First-principles data

LuNbO4 [P-4m2]; MACE-MPA-0 (machine-learned potential); cell volume per atom 11.3 Å^3/atom
Na2SrTa2Te7 [I4/mmm]; DFT (PBE); cell volume per atom 35.6 Å^3/atom
ordered AlP0.2As0.8 [R3m]; GFN1-xTB (tight binding); cell volume per atom 21.6 Å^3/atom
VTaC2 [P4/mmm]; DFT (PBE); cell volume per atom 10.3 Å^3/atom
1T-HfSe2 [P-3m1]; optB88-vdW; cell volume per atom 25.5 Å^3/atom
ordered Sn0.25Ge0.25Si0.5O2 [Pm], (001) biaxial strain, ε = +0.75%; SevenNet-l3i5+D3(BJ) (machine-learned potential); cell volume per atom 9.4 Å^3/atom
ferroelectric orthorhombic zirconia, (100) biaxial strain, ε = +3%; DFT (PBEsol); cell volume per atom 11.7 Å^3/atom [experiment: unstrained ZrO2 (Pca21): volume 11.28 Å³/atom (diffraction)]
CdSn3O4 [P4mm]; rev-vdW-DF2; cell volume per atom 18.0 Å^3/atom